Computed values

r2SCAN meta-GGA predicts that La7Pt20B8 (I4/mmm) has a calculated band gap E_g of 0.0 eV.

HSE06 hybrid DFT gives V2AlC MAX phase (P63/mmc) a calculated band gap E_g of 0.0 eV. Experiment gives V2AlC (P63/mmc) a band gap of 0 eV (MAX phase, a metal, no gap).

HSE06 hybrid DFT gives orthorhombic indium selenide In₄Se₃ (Pnnm) a calculated band gap E_g of 0.6 eV. In the lab, it shows a band gap of 0.65 eV.

r2SCAN meta-GGA predicts that Th2ZrN3 (P-3m1) has a calculated band gap E_g of 0.0 eV.

HSE06 hybrid DFT predicts that Au2SiS3 (Cmce) has a calculated band gap E_g of 2.8 eV.

r2SCAN meta-GGA gives orthorhombic intermetallic ScIrGa (Pnma) a calculated band gap E_g of 0.0 eV.

HSE06 hybrid DFT predicts that orthorhombic Ba₈Zr₃TiSe₂S₁₄ (Cmmm) has a calculated band gap E_g of 1.0 eV.

r2SCAN meta-GGA predicts that tetragonal lithium barium nitride LiBaN (P4₂/mmc) has a calculated band gap E_g of 0.0 eV.

HSE06 hybrid DFT predicts that triclinic Li₃As₄O₁₂ (P-1) has a calculated band gap E_g of 2.0 eV.

G0W0 with spin-orbit coupling predicts that monoclinic Zr₃TeO₈ (P2₁/c) has a calculated band gap E_g of 4.5 eV.

r²SCANh gives monoclinic Cu₂CdSiTeS₃ (Cm) a calculated band gap E_g of 1.7 eV.

HSE06 hybrid DFT predicts that Sb3AsI12Br8Cl24 (P1) has a calculated band gap E_g of 1.8 eV.

DFT (PBEsol) predicts that orthorhombic potassium platinum phosphide K₂Pt₈P (Amm2) has a calculated band gap E_g of 0.0 eV.

DD-RSH-CAM with spin-orbit coupling predicts that monoclinic gallium aluminum oxide Ga₂Al₄O₉ (C2/m) has a calculated band gap E_g of 7.5 eV.

r2SCAN meta-GGA predicts that MnAuSn (F-43m) has a calculated band gap E_g of 0.0 eV.

HSE06 hybrid DFT predicts that orthorhombic potassium aluminum telluride KAlTe₂ (Fdd2) has a calculated band gap E_g of 3.0 eV.

r2SCAN meta-GGA gives Ga2N (R3m) a calculated band gap E_g of 0.0 eV.

r2SCAN meta-GGA gives ZrTaBe2Si2 (P-3m1) a calculated band gap E_g of 0.0 eV.

r2SCAN meta-GGA predicts that Mn2Co2NiRhSn2 (P-4m2) has a calculated band gap E_g of 0.0 eV.

HSE06 hybrid DFT predicts that Ca15Mg6Sb4As2S12 (C2/m) has a calculated band gap E_g of 1.4 eV.

r2SCAN meta-GGA predicts that cubic La₃Mg₃HfNbO₁₂ (Ia-3) has a calculated band gap E_g of 4.2 eV.

r2SCAN meta-GGA gives Y5Al3C4 (P4/mbm) a calculated band gap E_g of 0.0 eV.

HSE06 hybrid DFT predicts that monoclinic Na₂ZnB₂O₅ (C2/c) has a calculated band gap E_g of 5.5 eV.

HSE06 hybrid DFT gives orthorhombic Bi₄Sc₄TiSn₃O₂₄ (Cmm2) a calculated band gap E_g of 2.4 eV.

HSE06 with spin-orbit coupling predicts that AgHg2BS4 (Pmn21) has a calculated band gap E_g of 1.6 eV.

HSE06 hybrid DFT gives tetragonal potassium gallium oxide KGaO₂ (I-42d) a calculated band gap E_g of 4.8 eV.

HSE06 hybrid DFT gives monoclinic barium silver sulfide BaAg₈S₅ (P2₁/m) a calculated band gap E_g of 1.3 eV.

HSE06 hybrid DFT predicts that W2MoCl6 (Cmce) has a calculated band gap E_g of 3.8 eV.

r²SCAN+rVV10 predicts that monoclinic GdAgMg₈Hg₂₂Te₃₂ (Cm) has a calculated band gap E_g of 0.5 eV.

r2SCAN meta-GGA predicts that tetragonal BaSr₂Cu₂Sc₂O₅Te₂ (I4/mmm) has a calculated band gap E_g of 2.0 eV.

r2SCAN meta-GGA predicts that orthorhombic intermetallic W₂OsRh₃ (Pmn2₁) has a calculated band gap E_g of 0.0 eV.

r2SCAN meta-GGA predicts that Bi3Ru3O11 (Pn-3) has a calculated band gap E_g of 0.0 eV.